SCAN predicts that BaHfN2O8 [P-3m1] (remark: doubtful) has a hole eff. mass (directional harmonic avg.) of 2.656 mₑ.
DFT-LDA gives VHf3S4Te4 [P3m1] (applied [11-20]–[0001] shear of +2.4%) a magnetic moment of 0.1 μ_B/atom.
HSE06 hybrid DFT gives Ta2Ru4CoNi [P4/mmm] (-1% uniaxial strain along [001]) a calculated energy band gap of 0.0 eV.
PET-OMAD-S (machine-learned potential) predicts that W2GeSn3 [Cm] has an E_f of 0.3 eV atom⁻¹.
DFT-LDA gives CaGaAlSe3Te [P1] a calculated lowest direct bandgap of 2.033 eV.
HSE06 hybrid DFT predicts that Sc2SbSe [R-3m] (under biaxial strain of -3.6% in the (11-20) plane) has an atomic volume of 22 Å^3/atom.
HSE06 hybrid DFT gives intermetallic Mo16AgAu [C2/m] (ε_[100] = -0.8%, uniaxial) a calculated energy band gap of 0.0 eV.
DFT (PBEsol) gives IrSbP [P2_1/c] (under biaxial strain of +0.8% in the (001) plane) an electron effective mass m* of 0.49 mₑ.
r²SCAN+rVV10 gives Si9C7 [P3m1] (at a pressure of 2 GPa) a volumetric strain of -2.654 %.
optB88-vdW gives the calcium copper oxide CaCu3O4 [Cmmm] (ε_[010] = -1.5%, uniaxial) a magnetic moment of 0.1 μ_B/atom.
Measurements on CsAuTe (Pmma) find a volume of 39.55 Å³/atom (diffraction). DFT (PBEsol) predicts that the cesium gold telluride CsAuTe [Cmcm] has an atomic volume of 41 Å^3/atom.
WC predicts that the lead zirconium tin oxide Pb2ZrSnO6 [Pmm2] (under biaxial strain of +1% in the (001) plane) has an E_strained − E_unstrained of 2.382 meV atom⁻¹ and a mean in-plane stress (negative in compression) of 2.645 GPa.
In experiments on unstrained C14H18Au2Cl4N2 (C2/m), the volume is 11.88 Å³/atom (298 K, diffraction). r²SCAN+D3(BJ) gives C14H18Au2Cl4N2 [C2/m] (-0.75% biaxial strain in the (001) plane) an atomic volume of 11 Å^3/atom.
SevenNet-0 (machine-learned potential) gives Ti7Te [Fm-3m] (at 6 GPa) an atomic volume of 17 Å^3/atom.
HSE06 hybrid DFT predicts that NaFeCr2O8 [C2/m] has a volumetric mass density of 3.118 g cm⁻³, a nearest-neighbor distance averaged over all atoms of 1.722 angstrom, a unit-cell parameter a of 8.659 angstrom, a lattice parameter b of 5.489 angstrom, a lattice constant c of 6.965 angstrom and a ∠(a, c) of the conventional cell of 89.63 degrees.
PBEsol+D3(BJ) gives beta-acetonitrile (MeCN) an electron effective mass m* of 1.10 mₑ.
PET-MAD-S 1.6 (machine-learned potential) gives zinc tin antimonide [I-42d] (ε_[110] = +0.8%, uniaxial) an E_strained − E_unstrained of 0.294 meV atom⁻¹ and an applied uniaxial stress (σ > 0 for tension) of 0.444 GPa.
r²SCAN+D3(BJ) gives Al2GeSe [I-42d] an E_f of -0.4 eV atom⁻¹.
DFT (PBEsol) predicts that CrW3C2N2 [P-6m2] has a reflectance (589 nm) of 55.48 %, a real refractive index (589 nm) of 3.436 and a real refractive index (193 nm) of 2.071.
HSE06 hybrid DFT predicts that the lead scandium bismuth oxide Pb2ScBiO6 [R-3] has a calculated lowest direct bandgap of 2.830 eV and a hole eff. mass (directional harmonic avg.) of 1.160 mₑ.
HSE06+D3(BJ) gives W2S3Se [R3m] a calculated lowest direct bandgap of 2.148 eV.
BEEF-vdW gives intermetallic VMo8 [I4/mmm] (under biaxial strain of +2.4% in the (001) plane) an atomic volume of 16 Å^3/atom.
r2SCAN meta-GGA gives Nb2Si3C5 [I-4m2] an E_f of -0.1 eV atom⁻¹.
r2SCAN meta-GGA predicts that HfWV2Si4 [Pmm2] has a density of electronic states g(E) within roughly 0.2 eV on either side of the Fermi level of 0.550 states/eV per atom, a GH of 65.81 GPa, a VRH-averaged elastic modulus E of 175.1 GPa, a polycrystalline Poisson's ratio ν (Hill average) of 0.331, a longitudinal wave velocity of the polycrystalline aggregate of 5.633 km/s and a shear sound speed (polycrystalline) of 2.834 km/s.